{"formula": "Cr3Si-type Nb3Pt", "case": "substitutional strontium on the niobium site (Sr_{Nb}), sublattice concentration 1/24", "xc": "DFT (r2SCAN)", "ΔE_sub [eV]": 3.2}
{"formula": "Al1 Ga2 Mn3", "sg": "Cmmm", "case": "(010) face, 11.4 Å thin film", "xc": "DFT-PBEsol", "average DOS within approximately ±0.2 eV of the Fermi level [states/eV per atom]": 0.654, "near-EF spin polarization [%]": -7.90, "largest single-site spin moment (m_max) [Bohr magnetons]": 2.966}
{"formula": "Cu3 Zr5", "sg": "P4/mmm", "case": "neutral vacant zirconium site (Va_{Zr}) (site 1 of 3), supercell size: 32 atoms", "xc": "DFT (r2SCAN)", "mean outward displacement of first-shell atoms from the defect site [Å]": -0.392, "maximum host-atom displacement [Å]": 0.392}
{"formula": "Ca1 Ge2 Rh3", "sg": "P6/mmm", "xc": "HSEsol", "bulk modulus B0 [GPa]": 164}
{"formula": "HNiOF", "sg": "R3m", "case": "neutral H vacancy, 28-atom cell", "xc": "MGGAC", "net magnetic moment of the simulation cell (spin only) [Bohr magnetons]": 15, "largest single-site spin moment (m_max) [Bohr magnetons]": 1.834}
{"formula": "As1 Cs2 H4 O8 P1", "sg": "C2", "xc": "MGGAC", "remark": "doubtful", "direction-averaged hole mass mh (harmonic mean) [m_e]": 6.545}
{"formula": "Ge1 In1 S3", "sg": "C2/m", "xc": "r2SCAN+D3(BJ)-ATM", "cell volume per atom [Å³ per atom]": 23}
{"formula": "Al6 Cu1 Ni1 Rh4", "sg": "C2/m", "xc": "DFT-PBEsol", "bulk modulus B0 [GPa]": 188}
{"formula": "Be1 Ge1 N2", "sg": "Pna21", "case": "(100) face, 10.3 Å thin film", "xc": "DFT-PBEsol", "EA [eV]": 4.2}
{"formula": "α-SrSiO3", "sg": "C2/c", "xc": "MACE-MPA-0 (machine-learned potential)", "ΔEf [eV per atom]": -3.2, "observed": "formation enthalpy = -390.4 kcal/mol (298 K)"}
{"formula": "Ir5In3", "sg": "Cmmm", "case": "Zn substituting for In (next to 2 In and 10 Ir), 8.33% Zn", "xc": "DFT-PBEsol", "average DOS within approximately ±0.4 eV of the Fermi level [states/eV per atom]": 0.930}
{"formula": "ordered GaTe0.5Se0.5", "sg": "P-1", "xc": "HSE06+D3(BJ)", "calculated widest gap in the density of states around EF [eV]": 0.986, "calculated occupied-unoccupied gap [eV]": 0.986, "observed": "GaTe0.5Se0.5 (alloy, monoclinic, C2/m): band gap = 1.8 eV (nanostructure, photoluminescence)"}
{"formula": "F4 Tl2 Zn1", "sg": "I4/mmm", "xc": "HLE16", "me* [m_e]": 0.63}
{"formula": "Ge1 Mo5 Nb6", "sg": "Immm", "case": "(001) face, 20.3 Å thin film", "xc": "hybrid DFT (HSE06)", "remark": "doubtful: it includes the strain energy of another functional's geometry", "specific surface energy [J/m^2]": 3.1}
{"formula": "Mn3Si (trimanganese silicide)", "sg": "Fm-3m", "case": "substitutional antimony on the manganese site (Sb_{Mn}) (next to 8 Mn), sublattice concentration 1/24", "xc": "DFT-PBEsol", "remark": "doubtful", "ΔE_sub [eV]": 2.3}
{"formula": "Fe4Co", "sg": "P-3m1", "case": "Ni substituting for Fe (site 3 of 4), 12.5% Ni", "xc": "hybrid DFT (HSE06)", "average DOS within approximately ±0.4 eV of the Fermi level [states/eV per atom]": 0.547, "near-EF spin polarization [%]": -58.65, "net magnetic moment of the simulation cell (spin only) [Bohr magnetons]": 25.76, "largest single-site spin moment (m_max) [Bohr magnetons]": 3.151}
{"formula": "Au8 Sn1", "sg": "I4/mmm", "case": "(001) face, 6.1 Å thin film", "xc": "hybrid DFT (HSE06)", "calculated band gap [eV]": 0.0}
{"formula": "CoAu5", "case": "(101) film, about 11 Å thick ({331} on the underlying cubic axes)", "xc": "HSE12", "E_vac − EF [eV]": 4.9}
{"formula": "Fe1 La1 Sn3", "sg": "I4mm", "case": "(100) face, 9.3 Å thin film", "xc": "hybrid DFT (HSE06)", "calculated band gap [eV]": 0.0}
{"formula": "Ca1 Hf1 La2 O6", "sg": "P21/c", "case": "(010) face, 6.0 Å thin film", "xc": "HISS+SOC", "remark": "doubtful: it includes the strain energy of another functional's geometry", "specific surface energy [J/m^2]": 1.1}
{"formula": "CaAuP", "sg": "P63/mmc", "case": "Sb substituting for P, 1 in 8", "xc": "rVV10", "remark": "doubtful: it includes the strain energy of another functional's geometry", "ΔE_sub [eV]": 0.6}
{"formula": "Al2 Cu2 Pt1", "sg": "P3m1", "xc": "MACE-MPA-0 (machine-learned potential)", "lowest zone-center optical phonon frequency (negative if imaginary) [1/cm]": 91.21}
{"formula": "ordered W0.4Mo0.6S0.8Se1.2", "sg": "Cm", "case": "2D slab, 2-layer slab", "xc": "HSE12s", "calculated lowest direct bandgap [eV]": 1.825}
{"formula": "Sr5CaZn6", "sg": "Cmmm", "xc": "hybrid DFT (HSE06)", "average DOS within approximately ±0.4 eV of the Fermi level [states/eV per atom]": 0.614}
{"formula": "ordered Mg0.25Cd0.75Se0.75Te0.25", "sg": "P3m1", "case": "substitutional bromine on the selenium site (Br_{Se}) (site 3 of 3), sublattice concentration 1/12", "xc": "hybrid DFT (HSE06)", "remark": "doubtful: it includes the strain energy of another functional's geometry", "ΔE_sub [eV]": 1.1}
{"formula": "Ca3TaN3", "sg": "Cmcm", "xc": "DFT-PBEsol", "ΔEf [eV per atom]": -1.1}
{"formula": "Mg2 Pd1 Sc1", "sg": "Cmcm", "xc": "AM05", "average DOS within approximately ±0.4 eV of the Fermi level [states/eV per atom]": 0.644}
{"formula": "CoPtCu2", "sg": "I4/mmm", "case": "(100) surface, 5.5 Å film", "xc": "PET-OMat-S (machine-learned potential)", "specific surface energy [J/m^2]": 1.8}
{"formula": "Si1 Ti1 Zr1", "case": "film, in (001) orientation,, about 7 Å thick, orientation given in the ordered crystal's axes, with vanadium in place of the outermost zirconium", "xc": "DFT (r2SCAN)", "remark": "doubtful", "average DOS within approximately ±0.2 eV of the Fermi level [states/eV per atom]": 0.694, "near-EF spin polarization [%]": 32.50, "largest single-site spin moment (m_max) [Bohr magnetons]": 1.945}
{"formula": "Au1 Mg2 Rh1", "sg": "P4/mmm", "case": "substitutional zinc on the gold site (Zn_{Au}), sublattice concentration 1/8", "xc": "SG4", "average DOS within approximately ±0.4 eV of the Fermi level [states/eV per atom]": 0.309}
{"formula": "Rb4KI5", "sg": "Immm", "case": "neutral I vacancy (site 3 of 3), 30-atom cell", "xc": "DFT (r2SCAN)", "calculated widest gap in the density of states around EF [eV]": 3.472, "calculated occupied-unoccupied gap [eV]": 0.398}
{"formula": "Mn2Pd4InSn", "sg": "R-3m", "case": "neutral Sn-on-Mn antisite, 32-atom cell, from the pure elements", "xc": "SCAN+rVV10", "remark": "doubtful: it includes the strain energy of another functional's geometry", "E_f [eV]": 0.9}